When neutral Pt_{Ti} in tetragonal ordered Zr0.5Ti0.5PtSi (P-4m2) (48-atom supercell, referenced to the pure elements) is calculated with hybrid DFT (HSE06), the formation energy is 4.50 eV.
When La_{Ca} in monoclinic CaY2ZrAs4 (P2/m) (substitution level 1/4) is calculated with DFT-PBEsol, the DOS within ~0.4 eV of EF is 0.180 states/eV per atom.
When cubic Rb2PoBr6 (Fm-3m) is calculated with hybrid DFT (HSE06), the unit-cell parameter a is 11.10 Å, the mass density is 4.169 g/cm³, the average nearest-neighbor distance is 3.015 Å and the shortest interatomic distance is 2.755 Å.
We ran DFT-PBEsol on Zn substituting for Pd in CaMgPd2Si2 (P-3m1) (1 in 18) and found that its DOS within ~0.4 eV of EF is 0.418 states/eV per atom.
We ran AM05 on neutral V_{Li} in rhombohedral LiYPo2 (R-3m) (28-atom supercell, referenced to the pure elements) (remark: doubtful) and found that its formation energy is 1.56 eV.
We ran hybrid DFT (HSE06) on monoclinic Zn2CdIn3P3Se3 (Cm) and found that its direction-averaged hole mass mh (harmonic mean) is 0.231 m_e and its mixing energy relative to CdInPSe and ZnInPSe in the R3m structure is -1.712 meV per atom.
When CoCu2Al2 (I4mm) is calculated with DFT-PBEsol, the bulk modulus B is 149 GPa.
We ran hybrid DFT (HSE06) on a (110) thin film of Ba3Ga2 (around 12 angstroms thick, outermost barium swapped out for strontium) and found that its DOS within ~0.2 eV of EF is 0.612 states/eV per atom.
We ran hybrid DFT (HSE06) on neutral V_{Cs} in trigonal Cs2LiCrI6 (P-3m1) (30 atoms/cell) (remark: doubtful: the moment doesn't fit the electron count, so bands are partly filled on this k-mesh) and found that its theoretical maximum gap around the Fermi energy is 1.802 eV, its theoretical energy of the lowest unoccupied state relative to the highest occupied state is 0.000 eV, its total spin magnetic moment of the cell is 8.25 μB and its highest spin magnetic moment among all atomic sites is 3.291 μB.
When Li_{Ag} in trigonal AgAlS2 (P3m1) (substitution level 1/9) is calculated with DD-r²SCANH, the theoretical maximum gap around the Fermi energy is 3.349 eV and the theoretical energy of the lowest unoccupied state relative to the highest occupied state is 3.349 eV. When undoped AgAlS2 (I-42d) is measured, the band gap is 3.13 eV (single crystal, room-temperature gap).
We ran DFT (r2SCAN) on trigonal Ca2MgO3 (P-3m1) and found that its mean atomic volume is 12.2 Å³/atom.
We ran OFR2 on As_{Sn} in tetragonal Hf2Sn (I4/mcm) (substitution level 1/8) and found that its DOS within ~0.4 eV of EF is 0.429 states/eV per atom.
When a neutral Ga-on-Ti antisite in Ti2ZnGa (P4/mmm) (32-atom cell, from the pure elements) is calculated with hybrid DFT (HSE06) (remark: doubtful: it includes the strain energy of another functional's geometry), the formation energy is 0.30 eV.
We ran DFT (r2SCAN) on neutral Al_{Ge} in cubic Ta6AlGe (Pm-3) (32 atoms/cell) and found that its mean radial displacement of the defect's first coordination shell (positive outward) is 0.009 Å and its maximum atomic displacement in the host lattice is 0.012 Å.
We ran PET-MAD-S 1.6 (machine-learned potential) on the (0001) rhombohedral Sr4HgPb2 surface (R-3m) (9.2 Å thick film) and found that its γ_surf is 0.42 J/m².
We ran OFR2 on monoclinic SnPt7Al4 (Cm) (well-separated dopants) and found that its DOS within ~0.4 eV of EF is 0.349 states/eV per atom.
We ran DFT (r2SCAN) on Ta2Pt9Ag (P4/mmm) and found that its DOS within ~0.4 eV of EF is 0.400 states/eV per atom.
We ran DFT (LDA) on Na_{Al} in wurtzite AlN (substitution level 1/24) (remark: doubtful: it includes the strain energy of another functional's geometry) and found that its substitution energy E_sub is 7.48 eV.
We ran DFT-PBEsol on Pd_{Ta} in tetragonal Ta2Si (I4/mcm) (substitution level 1/16) and found that its substitution energy E_sub is 0.64 eV.
When Bi_{W} in tetragonal W2B (I4/mcm) (substitution level 1/16) is calculated with r²SCAN+SOC, the substitution energy E_sub is 5.87 eV.
When Cd substituting for In in Y3Rh2AuIn3 (P-62m) (16.7% Cd) is calculated with r²SCAN+SOC, the DOS within ~0.4 eV of EF is 0.575 states/eV per atom.
When monoclinic KC2N2I (C2/m) is calculated with DFT (r2SCAN), the theoretical maximum gap around the Fermi energy is 4.859 eV and the theoretical energy of the lowest unoccupied state relative to the highest occupied state is 4.859 eV.
We ran hybrid DFT (HSE06) on Zn substituting for In in Mg3Au2In (Pmc21) (1 in 4) and found that its DOS within ~0.4 eV of EF is 0.251 states/eV per atom.
When PtNiCuRu (Imm2) is calculated with DFT-PBEsol, the S-wave velocity of the polycrystalline material is 2.527 km/s and the θD from elastic constants is 362.7 K.
We ran DFT (LDA) on KHfBr2Cl (Cmcm) and found that its DOS within ~0.4 eV of EF is 0.356 states/eV per atom.
When Cr3PtAu4 (Cmmm) is calculated with DFT-PBEsol (remark: not the ground state; doubtful: it relaxed to a cell whose proportions differ from the given one's by over 8%), the mean atomic volume is 15.9 Å³/atom.
We ran DFT-PBEsol on neutral Cu_{Ru} in orthorhombic RuCuO4 (Pnc2) (24-atom supercell, referenced to the pure elements) and found that its formation energy is 3.49 eV.
We ran hybrid DFT (HSE06) on the (101) tetragonal ordered CoGa0.8Al0.2 surface (P4/mmm) (8.3 Å thick film) and found that its theoretical E_gap is 0.00 eV.
We ran DFT-PBEsol on the (11-20) rhombohedral NiCuAl2 surface (R3m) (8.2 Å thick film) and found that its E_vac − EF is 4.31 eV.
When the (11-20) surface of Au2Sn3 (R-3c) (10.9 Å film) is calculated with DFT (r2SCAN), the γ_surf is 0.68 J/m².
We ran hybrid DFT (HSE06) on the (100) tetragonal ordered Hg0.4Zn0.6S0.8Se0.2 surface (I-4m2) (5.9 Å thick film) and found that its theoretical E_gap is 2.26 eV.
We ran r²SCAN+rVV10 on monoclinic Sr6S5Se (C2/m) and found that its ΔEf is -2.52 eV/atom.